SiC (space group R-3m); PET-MAD-S 1.6 (machine-learned potential); volume per atom: 10.8 Å³/atom; vs lab value: SiC (24-layer polytype, R3m): volume = 10.37 Å³/atom (diffraction)
AlGaSe2 (space group Cm, monoclinic); HSE06+D3; volume per atom: 25.3 Å³/atom
C12H16CdN2O8 (space group C2/m), at 4.5 GPa; r2SCAN+D3(BJ); volume per atom: 8.1 Å³/atom; vs lab value: C12H16CdN2O8 (C2/m) at ambient pressure: volume = 9.86 Å³/atom (293 K, diffraction)
Cd2Sn2STe3 (space group P4mm); LAK; volume per atom: 32.0 Å³/atom
Bi2AsSe2 (space group C2/m), at 2 GPa; rev-vdW-DF2; volume per atom: 26.5 Å³/atom
Sn3Cd4S3Se4 (space group R3m, rhombohedral); PET-OMat-S (machine-learned potential); volume per atom: 24.2 Å³/atom
MgGa2GeO6 (space group R-3, rhombohedral); BLYP; volume per atom: 11.0 Å³/atom
SnZr3S4Se4 (space group P3m1, trigonal); GFN1-xTB (tight binding) (remark: doubtful: it relaxed to a cell whose proportions differ from the given one's by over 8%); volume per atom: 21.7 Å³/atom